Simulation summary

Q: What does r2SCAN meta-GGA give for HfZr₂Pt₂NiAl₃ in Cm, no. 8 (remark: doubtful: the cells may differ in a second way, such as a distortion that only some of them made, so their differences needn't come from the stated change)?
A: The energy per atom referenced to the Amm2 atomic arrangement is -10.88 meV per atom.

Q: What does SOGGA give for CoNiCu₃ in Imm2, no. 44 (+5.4% shear strain between [001] and [010])?
A: The calculated E_g is 0.00 eV.

Q: What does MACE-MPA-0 (machine-learned potential) give for NbIrSi in Pnma, no. 62?
A: The average volume per atom is 15.0 Å³ per atom.
Experiment gives it a volume of 14.76 Å³/atom (diffraction).

Q: What does r2SCAN meta-GGA give for Mn₂NbVO₈ in P2/m, no. 10?
A: The density of electronic states g(E) within roughly 0.4 eV on either side of the Fermi level is 0.243 states/eV per atom, the DOS spin polarization near E_F is 96.95 % and the maximum local spin moment is 3.345 μ_B.

Task: estimate the r2SCAN+rVV10 result for FeWS₂Se₂ in C2/m, no. 12.
Answer: total magnetic moment per atom 0.50 μB per atom

Q: What does GFN1-xTB (tight binding) give for SiGe₄C₃ in I4̄2m, no. 121 (+1.5% biaxial strain in the (100) plane)?
A: The average volume per atom is 15.3 Å³ per atom.

Task: estimate the PET-OMat-S (machine-learned potential) result for full-Heusler MnPd₂Sb (remark: without LO-TO splitting).
Answer: ω_max(Γ) 150 cm-1

Task: estimate the r2SCAN meta-GGA result for a sheet of CdBr2.
Answer: calculated E_g 3.94 eV